First-principles data

Mg₃Ca₄H₁₄ [P-62m] by r²SCAN with independent particles and HSE06's gap, at long wavelengths => long-wavelength birefringence in the independent-particle approximation 0.054, long-wavelength refractive index (IPA) 1.94
DySb₃S₆ [P2₁/m] by r²SCAN+rVV10 with independent particles and HSE06's gap, at long wavelengths => long-wavelength birefringence in the independent-particle approximation 0.389, long-wavelength refractive index (IPA) 3.42
YGaN2 [Pna21] by r²SCAN with independent particles and HSE06's gap, at long wavelengths => long-wavelength birefringence in the independent-particle approximation 0.074, long-wavelength refractive index (IPA) 2.35
Cu₃Sr₂O₅ [Cmmm] by r²SCAN+U with independent particles and r²SCAN+U's gap, at long wavelengths => long-wavelength birefringence in the independent-particle approximation 0.885, long-wavelength refractive index (IPA) 2.50
Sn₂O₃ [R-3] by r²SCAN with independent particles and HSE06's gap, at long wavelengths => long-wavelength birefringence in the independent-particle approximation 0.056, long-wavelength refractive index (IPA) 1.94
MgCu₂SiTe₄ [I-42m] by r²SCAN+rVV10 with independent particles and HSE06's gap, at long wavelengths => long-wavelength birefringence in the independent-particle approximation 0.131, long-wavelength refractive index (IPA) 2.94
GeVO₄ [I4₁md] by r²SCAN+U with independent particles and r²SCAN+U's gap, at long wavelengths => long-wavelength birefringence in the independent-particle approximation 0.059, long-wavelength refractive index (IPA) 2.53
Zn2GeSe4 [I-42m] by r²SCAN with independent particles and HSE06's gap, at long wavelengths => long-wavelength birefringence in the independent-particle approximation 0.016, long-wavelength refractive index (IPA) 2.55
double perovskite Ba2NiMoO6 [Fm-3m] by r²SCAN+U with independent particles and r²SCAN+U's gap, at long wavelengths => long-wavelength birefringence in the independent-particle approximation 0.001, long-wavelength refractive index (IPA) 2.41
V₅Mg₈O₁₆ [Cm] by r²SCAN+U with independent particles and r²SCAN+U's gap, at long wavelengths => long-wavelength birefringence in the independent-particle approximation 0.808, long-wavelength refractive index (IPA) 2.39
Te₂Se [P6₃mc] by an independent-particle absorption spectrum (r²SCAN, shifted to G0W0's gap) => long-wavelength birefringence in the independent-particle approximation 0.413, polarization anisotropy of the absorption onset 0.12 eV, long-wavelength refractive index (IPA) 5.46, IPA optical dielectric constant 29.79, calculated energy of the absorption threshold above the fundamental gap 0.07 eV
Sn₃SrTe₄ [P4/mmm] by r²SCAN+rVV10 with independent particles and HSE06's gap, at long wavelengths => long-wavelength birefringence in the independent-particle approximation 0.890, long-wavelength refractive index (IPA) 5.24
chalcopyrite CdSiP₂ by r²SCAN+rVV10 with independent particles and HSE06's gap, at long wavelengths => long-wavelength birefringence in the independent-particle approximation 0.044, long-wavelength refractive index (IPA) 3.03 [experiment: size of the birefringence = 0.05 (chalcopyrite, at 1000 nm), refractive index = 3.16 (at 1067 nm, in the basal plane, quoted index for the OPO signal beam)]
Sn₂Ca₃O₇ [Cmc2₁] by r²SCAN with independent particles and HSE06's gap, at long wavelengths => long-wavelength birefringence in the independent-particle approximation 0.006, long-wavelength refractive index (IPA) 1.87
4H-ZnS [P6₃mc] by r²SCAN with independent particles and HSE06's gap, at long wavelengths => long-wavelength birefringence in the independent-particle approximation 0.009, long-wavelength refractive index (IPA) 2.28 [experiment: ZnS (sphalerite, F-43m): refractive index = 2.37 (at 589 nm, mineral); ZnS (wurtzite, P63mc): size of the birefringence = 0.02]
W₂ZnCuO₈ [P1] by r²SCAN+U with independent particles and r²SCAN+U's gap, at long wavelengths => long-wavelength birefringence in the independent-particle approximation 0.262, long-wavelength refractive index (IPA) 2.44